A random alloy of VTiO3 [C2/c] was studied in r²SCAN+U, where its volume per atom equals 10 Å³/atom.
Measurements on BaMgF4 (Cmc21) find a volume of 14.53 Å³/atom (250 K, diffraction). orthorhombic barium magnesium fluoride [Cmc2₁, #36] was studied in r²SCAN, where its volume per atom equals 14 Å³/atom.